Simulation summary

crystal, space group, system, experiment, functional, remark, computed energy gap [eV]
CdBe7S5Se3, P3m1, -, -, GAM, -, 2.24
CaNa2SiSTe3, No. 8, -, -, evGW@r2SCAN, -, 2.77
MgCd2Cl6, No. 12, -, -, RS-DDH, -, 6.55
MgHg6Te7, No. 160, +0.8% uniaxial strain along [0001], -, GGA-PBEsol, -, 0.00
AgGaSe2, No. 115, +2.4% uniaxial strain along [110], unstrained AgGaSe2 (I-42d): band gap = 1.83 eV, HSE06, -, 0.88
Ag2ZnSiS2Te2, No. 42, -, -, HSE06, -, 0.68
GaAlO3, R-3, -, "GaAlO3 (alloy, R-3c): band gap = 6.45 eV (film, XPS energy-loss onset)", HSE06, -, 6.04
SrCO3, No. 160, +1.5% uniaxial strain along [0001], -, HSE06, -, 6.22
Ba2YTaO6, No. 12, on the lattice of Ba2LaTaO6, "unstrained Ba2YTaO6 (Fm-3m): band gap = 4.6 eV (powder, diffuse reflectance)", HSE06, -, 4.83
ZrTiAg2Si4, No. 99, -, -, HSE06, -, 0.00
CdCN2, I-42d, "+1.5% biaxial strain in the (100) plane, other dimensions held", -, AM05, -, 2.53
Sr2Ga3Al5, No. 115, -, -, GAM, -, 0.00
L12 TiPt3, -, -, -, HSE06, -, 0.00
Y3Ru2Au, No. 123, "+3% uniaxial strain along [100], other dimensions held", -, r2SCAN+rVV10, -, 0.00
AgInTe2, No. 121, -, "AgInTe2 (chalcopyrite, I-42d): band gap = 0.95 eV (thermal gap at 0 K)", DD-r2SCANH, -, 1.97
Rh2CuAl3, No. 164, -, -, LDA, -, 0.00
rock-salt MgTe, -, +0.5% biaxial strain in the (001) plane, unstrained MgTe (phase not stated): band gap = 3.5 eV (approximate), GGA-PBEsol, -, 0.40
TaNbGa2, Pm, -, -, HISS, -, 0.00
Ba3La4Se9, No. 146, -, -, r2SCAN+D3(BJ)-ATM, -, 2.47
TaIr2Cu, No. 139, +0.8% biaxial strain in the (001) plane, -, HSE06, -, 0.00
BaCaAuGa, R3m, -, -, HSE06, -, 0.00
ZrMn2O6, No. 162, at 2.5 GPa, -, HSE06, not the ground state, 3.59
GaMoO4F, No. 129, at 8 GPa, -, GGA-PBEsol, -, 3.03
MnZnSi, No. 129, -, -, GGA-PBEsol, not the ground state, 0.00